Simulation summary

platinum silicide (PtSi<sub>2</sub>) in Pnnm was studied in r2SCAN+D3(BJ)+SOC, where its volume equals 15.7 A^3/atom.

MnGa<sub>2</sub>Se<sub>4</sub> (manganese gallium selenide) in I-4 was studied in vdW-DF2, where its theoretical energy gap equals 0.63 eV. Measurements on MnGa2Se4 (I-4) find a band gap of 2.5 eV (single crystal, 298 K, optical absorption edge).

Within TM, ordered TaGe<sub>0.5</sub>Si<sub>1.5</sub> in Cm is found to have a theoretical energy gap of 0.00 eV. As measured, TaGe0.5Si1.5 (alloy) has a band gap of 0 eV (metallic, no gap).

Sc5InN6 in P-3m1 was studied in HSE06, where its theoretical minimum direct band gap equals 2.396 eV and its harmonic mean of the directional hole effective masses equals 0.384 m_e.

titanium platinum germanide (TiPtGe) in P-6m2 was studied in r2SCAN, where its volume equals 15.4 A^3/atom.

Within B1WC, Sn<sub>3</sub>AlC<sub>3</sub>N in Pm is found to have a theoretical energy gap of 1.90 eV.

CaMgBi intermetallic in I4/mmm was studied in r2SCAN, where its E<sub>form</sub> equals -0.72 eV/atom.

CaIn2SiGe in C2/m was studied in PBEsol (remark: without LO-TO splitting), where its highest-frequency Γ mode without LO–TO splitting equals 286 cm⁻¹.

Within LDA, CdAgCuSiSe<sub>2</sub>Te<sub>2</sub> in P1 is found to have an E<sub>form</sub> of -0.21 eV/atom.

scandium indium oxide (ScIn<sub>3</sub>O<sub>6</sub>) in Pmn2<sub>1</sub> was studied in vdW-DF2 (remark: doubtful: the cell and its end members may not have kept one structure), where its excess enthalpy over a mechanical mixture of Pnma Sc<sub>2</sub>O<sub>3</sub> and Pnma In<sub>2</sub>O<sub>3</sub> equals 13.42 meV/atom.

Within PET-OMat-S (machine-learned potential), Hg<sub>3</sub>Cd<sub>3</sub>S<sub>2</sub>Se<sub>4</sub> in P3m1 (remark: without LO-TO splitting) is found to have a highest-frequency Γ mode without LO–TO splitting of 256 cm⁻¹.

Within PBEsol, Eu<sub>3</sub>Bi<sub>2</sub> intermetallic in P-3m1 (remark: without LO-TO splitting) is found to have a highest-frequency Γ mode without LO–TO splitting of 105 cm⁻¹.

Ta<sub>6</sub>Ge<sub>2</sub>P in P-62m was studied in r2SCAN, where its DOS near E<sub>F</sub> (about ±0.2 eV) equals 0.809 states/eV per atom.

Within MACE-MPA-0 (machine-learned potential), Gd<sub>3</sub>As<sub>2</sub>Bi in P-3m1 is found to have a VRH shear modulus G of 36.66 GPa, a Hill-averaged Young's modulus of 92.63 GPa, a c<sub>11</sub> of 109.5 GPa, a c<sub>12</sub> of 34.19 GPa, a c<sub>13</sub> of 50.47 GPa and a c<sub>33</sub> of 97.86 GPa.

Within PBEsol, TiZrOSe in P-6m2 is found to have a volume of 14.2 A^3/atom.

Within MS-PBEl, Ga<sub>3</sub>NP<sub>2</sub> in Imm2 ((001) biaxial strain, ε = -0.8%) is found to have a strain energy per atom of 1.036 meV/atom and a mean in-plane stress σ<sub>∥</sub> (positive = tensile) of -1.349 GPa.

Within mTASK, Sr3Bi2Se4Te2 in R-3m is found to have a theoretical energy gap of 1.63 eV.

Sc<sub>6</sub>CoNi<sub>3</sub>Zn<sub>2</sub> intermetallic in I4mm ((001) biaxial strain, ε = +0.8%) was studied in optB86b-vdW, where its DOS near E<sub>F</sub> (about ±0.4 eV) equals 0.722 states/eV per atom.

Within PBEsol, MgSc<sub>2</sub>Zr intermetallic in P4mm is found to have a DOS near E<sub>F</sub> (about ±0.2 eV) of 1.208 states/eV per atom, an average v<sub>F</sub> of 2.070 10⁵ m/s, a VRH shear modulus G of 32.65 GPa, a Hill-averaged Young's modulus of 83.00 GPa, a c<sub>11</sub> of 109.5 GPa and a c<sub>12</sub> of 21.72 GPa.

Li2CdSnBr6 in R3 was studied in evGW0@r2SCAN, where its theoretical minimum direct band gap equals 4.357 eV.

Within PET-OMat-S (machine-learned potential), Sr<sub>2</sub>Pt<sub>3</sub>Sn intermetallic in R-3m is found to have a VRH shear modulus G of 39.14 GPa, a Hill-averaged Young's modulus of 103.2 GPa, a c<sub>11</sub> of 157.1 GPa, a c<sub>12</sub> of 55.92 GPa, a c<sub>13</sub> of 64.83 GPa and a c<sub>33</sub> of 168.1 GPa.

Sc<sub>3</sub>Cu<sub>3</sub>SiSe<sub>8</sub> in P-4 was studied in PBEsol, where its wavenumber of the lowest-lying optical phonon at the Brillouin zone centre (negative if imaginary) equals 26.88 cm⁻¹.

In4AlGaP2As4 in Cm was studied in r2SCAN, where its mean separation ⟨d⟩ between aluminum and its 4 closest neighbors equals 2.500 Å and its mean separation ⟨d⟩ between gallium and its 4 closest neighbors equals 2.505 Å.

SnCdNaKS<sub>4</sub> in I-4 was studied in revPBE0+SOC, where its wavenumber of the lowest-lying optical phonon at the Brillouin zone centre (negative if imaginary) equals 65.02 cm⁻¹.

Sc3Tl2InSe6 in C2/m was studied in HSE06, where its theoretical minimum direct band gap equals 1.494 eV and its harmonic mean of the directional hole effective masses equals 0.227 m_e.

Within HSE06, FeB-type hafnium monosilicide (at 7.5 GPa) is found to have a theoretical energy gap of 0.00 eV.

Within HSE06, magnesium platinum palladium silicide (MgPtPdSi) in Pmmm (with the lattice vectors of MgPtPdGe) is found to have a theoretical energy gap of 0.00 eV.

HfSnSe4 in C2/m was studied in rVV10, where its volume equals 26.7 A^3/atom.

ordered Zr<sub>0.75</sub>Ti<sub>0.25</sub>AgIn in P-43m was studied in SG4, where its v<sub>t</sub> (polycrystal) equals 2.237 km s⁻¹ and its Debye temperature from elastic constants equals 268.1 K.

Mg2C3 in C2/m (-1.5% biaxial strain in the (100) plane) was studied in HSE06, where its volume equals 10.7 A^3/atom.

Within PET-MAD-S 1.6+D3(BJ) (machine-learned potential), SrYAgSSe2 in Cmcm is found to have an E<sub>form</sub> of -1.85 eV/atom.

Al3As2Sb in I-4m2 (-4.5% biaxial strain in the (001) plane) was studied in PET-OMat-S (machine-learned potential), where its strain energy per atom equals 33.53 meV/atom and its mean in-plane stress σ<sub>∥</sub> (positive = tensile) equals -4.878 GPa.